DFT results

Compound & Space group & Functional & Cell volume per atom [Å³/atom] & measured \\
\hline
rhombohedral AuAs$_2$Te$_2$ & R$\bar{3}$m & r2SCAN+rVV10 & 24 & - \\
VO2 & P21/c & SCAN & 11 & volume = 9.79 Å³/atom (diffraction) \\
pilsenite (Bi$_4$Te$_3$) & R$\bar{3}$m & optB86b-vdW & 35 & volume = 34.22 Å³/atom (diffraction) \\
Sc2(SeO3)3 & P63/m & r²SCAN & 16 & volume = 15.68 Å³/atom (diffraction) \\